Within r²SCAN, C2 N2 S2 Sr1 in C2/m is found to have a cell volume per atom of 20.6 Å^3/atom. When C2 N2 S2 Sr1 (C2/c) is measured, the volume is 19.12 Å³/atom (diffraction). Li4ZnSi2 in R-3m (wavelength: 633, thickness: 10) was studied in r²SCAN+rVV10, where its red–green coordinate a* equals -1, its b* (yellowness/blueness) equals -10, its C* equals 10, its solar-weighted absorptance of a planar surface equals 60 %, its visible light transmittance of a film 10 nm thick equals 41 % and its width of the hyperbolic energy window equals 0.50 eV. Within r²SCAN+rVV10, Ga1 Ni1 Si2 in P3m1 is found to have a degree of current spin polarization (negative when minority-spin dominated) of 0.0 %, a root mean square Fermi velocity of 7.28 10⁵ m/s, a minimum plasma frequency over all directions of 0.13 eV, a ρ × λ of 19.5 10⁻¹⁶ Ω m², a best-axis resistivity scaling figure of merit ρ0 × λ of 13.0 10⁻¹⁶ Ω m² and an intraband plasma frequency maximised over crystal directions of 5.42 eV. O7 Sb1 Sm3 in Amm2 was studied in r²SCAN, where its cell volume per atom equals 13.9 Å^3/atom. Within r²SCAN, β-YSF is found to have a volumetric mass density of 3.92 g/cc, an energy relative to competing phases of 40 meV per atom and an atomisation energy per atom of 5.96 eV per atom. Experiment gives it a density of 3.93 g/cm³ (hexagonal β, 293 K, directly measured, not X-ray, direct density measurement). Br2 O1 Re1 in C2/m was studied in r²SCAN, from the optical spectrum, where its Drude plasma frequency equals 3.77 eV. Within r²SCAN, CrMn2P12 in C2/c is found to have a cell volume per atom of 14.1 Å^3/atom. In1 Zr3 in Pm-3m was studied in r²SCAN, from the Fermi surface, where its average plasma frequency ωp equals 3.81 eV.